ZrHfTl$_{2}$S$_{4}$Cl$_{2}$ (Pm) was studied in PET-OMat-S (machine-learned potential), where its transverse wave speed c$_{T}$ in a polycrystalline solid equals 1.426 km/s and its θ$_{D}$ from the mean sound velocity equals 157.6 K.
Within DFT (PBEsol), Hf$_{2}$Ge$_{2}$SeS (P4mm) is found to have a lowest optical phonon frequency at Γ (imaginary shown as negative) of 89.40 1/cm.
Within r2SCAN meta-GGA, InAl$_{3}$Ba$_{2}$O$_{8}$ (P3) (remark: doubtful: the cell and its end members may not have kept one structure) is found to have a mixing energy relative to BaAl$_{2}$O$_{4}$ and BaIn$_{2}$O$_{4}$ in the P6322 structure of 8.812 meV atom⁻¹.
Within DFT-LDA, Zn$_{3}$CdMgO$_{5}$ (R3m) (remark: doubtful: it includes the strain energy of another functional's geometry) is found to have a formation energy of -1.83 eV atom⁻¹.
MoAl$_{2}$Ba$_{3}$O$_{9}$ (P$\bar{3}$m1) (pressure: 6 GPa) was studied in B3LYP+SOC, where its lowest optical phonon frequency at Γ (imaginary shown as negative) equals 76.94 1/cm.
Rb4ZnP2 (R-3m) was studied in r2SCAN meta-GGA, where its lowest optical phonon frequency at Γ (imaginary shown as negative) equals 38.65 1/cm.
Within MACE-MPA-0 (machine-learned potential), Ag$_{4}$ScZr$_{3}$ (I4mm) is found to have a modulus of rigidity (Hill average) of 37.07 GPa, a Hill-averaged Young's modulus of 98.67 GPa, an elastic stiffness c11 of 169.5 GPa, an elastic stiffness c12 of 46.98 GPa, an elastic stiffness c13 of 86.05 GPa and an elastic stiffness c33 of 105.3 GPa.
Within r2SCAN meta-GGA, B$_{2}$Al$_{2}$N$_{3}$As (Pmm2) is found to have a lowest optical phonon frequency at Γ (imaginary shown as negative) of -292.6 1/cm.
AgNCO (Cmcm) was studied in TPSSh, where its computed VBM–CBM gap equals 2.78 eV. Measurements on it find an optical gap of 4.0 eV (optical).
Zn$_{2}$SSe (R3m) (under biaxial strain of +1% in the (0001) plane) was studied in Stillinger-Weber (force field), where its volume per atom equals 21.7 Å^3/atom.
Within PET-OMAD-S (machine-learned potential), Al$_{2}$Ga$_{2}$As$_{3}$Sb (Cmm2) is found to have a modulus of rigidity (Hill average) of 34.52 GPa, a Hill-averaged Young's modulus of 87.09 GPa, a Voigt-Reuss-Hill Poisson ratio ν$_{VRH}$ of 0.262, a Vickers hardness H$_{V}$ from an empirical formula of 5.212 GPa, a longitudinal wave velocity of the polycrystalline aggregate of 4.812 km/s and a transverse wave speed c$_{T}$ in a polycrystalline solid of 2.734 km/s.
Within r2SCAN50, B$_{2}$PSb (R3m) ((11$\bar{2}$0) biaxial strain, ε$_{∥}$ = +4.5%, ε$_{⊥}$ = 0) is found to have a computed VBM–CBM gap of 2.69 eV.
TaMoS3Te (P3m1) was studied in rVV10 (remark: without LO-TO splitting), where its highest optical phonon frequency at Γ equals 414 1/cm.
Within SCAN, K$_{2}$Cs$_{2}$OCl$_{2}$ (I4/mmm) (remark: doubtful) is found to have a direction-averaged hole mass m$_{h}$ (harmonic mean) of 1.685 mₑ.
Within DFT (PBEsol), Al$_{3}$CuP$_{2}$Se$_{2}$ (P$\bar{4}$m2) is found to have a direction-averaged hole mass m$_{h}$ (harmonic mean) of 0.509 mₑ, a modulus of rigidity (Hill average) of 35.75 GPa, a Hill-averaged Young's modulus of 93.37 GPa, an elastic stiffness c11 of 139.1 GPa and an elastic stiffness c12 of 39.59 GPa.
dipotassium ditelluride (Pbam) was studied in DFT (PBEsol) (remark: without LO-TO splitting), where its highest optical phonon frequency at Γ equals 149 1/cm.
Within DFT (PBEsol), W$_{2}$InScN$_{6}$ (Pm) (remark: without LO-TO splitting) is found to have a highest optical phonon frequency at Γ of 956 1/cm.
Within WC, LaCaS$_{2}$ (P4/mmm) is found to have an electronic density of states near the Fermi level (within about 0.2 eV) of 0.325 states/eV per atom and a ⟨v$_{F}$⟩ of 6.924 10⁵ m/s.
Ru$_{2}$LaSiAs (I4mm) (under biaxial strain of +1% in the (001) plane) was studied in HSE06 hybrid DFT (remark: without LO-TO splitting), where its highest optical phonon frequency at Γ equals 365 1/cm.
Within DFT (PBEsol), CsMgAuTe2 (Cmme) is found to have a bulk modulus of 18 GPa.
Within HSE06 hybrid DFT, AgCuHgSnTe4 (I-4) (at 2 GPa) is found to have a volume per atom of 30.8 Å^3/atom.
HfZnN$_{2}$ (R$\bar{3}$m) was studied in DFT-LDA, where its direction-averaged hole mass m$_{h}$ (harmonic mean) equals 0.589 mₑ.
sodium peroxide (C2/m) was studied in DFT (PBEsol), where its computed VBM–CBM gap equals 2.07 eV.
Within DFT-LDA, Ir6SiGe (I-42m) is found to have a volume per atom of 13.8 Å^3/atom.
CdMn$_{3}$N (Pm$\bar{3}$m) (using the Mn$_{3}$ZnN cell parameters) was studied in DFT-LDA, where its electronic density of states near the Fermi level (within about 0.2 eV) equals 1.040 states/eV per atom, its spin polarisation in the vicinity of the Fermi level equals -3.51 % and its largest single-site spin moment (m$_{max}$) equals 0.961 μ_B.
Au$_{2}$Ba (P6/mmm) was studied in DFT (PBEsol) (remark: without LO-TO splitting), where its highest optical phonon frequency at Γ equals 112 1/cm.
Within SevenNet-l3i5 (machine-learned potential), Sc2ZrN3 (Immm) (-0.5% uniaxial strain along [010]) is found to have a strain energy E$_{s}$ of 0.352 meV atom⁻¹ and a uniaxial stress (tension positive) of -1.941 GPa.
InSc$_{3}$ (P6$_{3}$/mmc) (using the Ti$_{3}$In cell parameters) was studied in r2SCAN meta-GGA, where its avg. NN distance r$_{NN}$ equals 2.900 Å and its average of the 12 shortest interatomic distances from the Sc site equals 2.944 Å.
Zn$_{2}$PdRh (P4/mmm) was studied in r2SCAN meta-GGA, where its ρλ along the c-axis equals 16.20 10⁻¹⁶ Ω m².
Within DFT (PBEsol), Ni$_{3}$Ta$_{4}$ (P6/mmm) is found to have a lowest optical phonon frequency at Γ (imaginary shown as negative) of 94.98 1/cm.
Sb$_{2}$AsBi$_{9}$ (P1) was studied in rVV10, where its modulus of rigidity (Hill average) equals 15.56 GPa, its Hill-averaged Young's modulus equals 40.41 GPa and its Voigt-Reuss-Hill Poisson ratio ν$_{VRH}$ equals 0.299.
In4AlAs5 (R3m) was studied in DFT (PBEsol), where its bulk modulus equals 58 GPa.